First-principles data

formula & symmetry & system & functional & remark & result & experiment \\
\hline
SbPSe$_4$ & P$\bar{1}$, no. 2 & - & HSE06+D3 & - & mean atomic volume 29.2 A^3/atom & - \\
Cu$_2$GeS$_3$ & Imm2, no. 44 & +1.5% biaxial strain in the (100) plane & hybrid DFT (HSE06) & doubtful & theoretical E$_g$ 0.75 eV & unstrained Cu2GeS3 (Cc): band gap 1.65 eV (powder, 295 K, quantum-efficiency edge) \\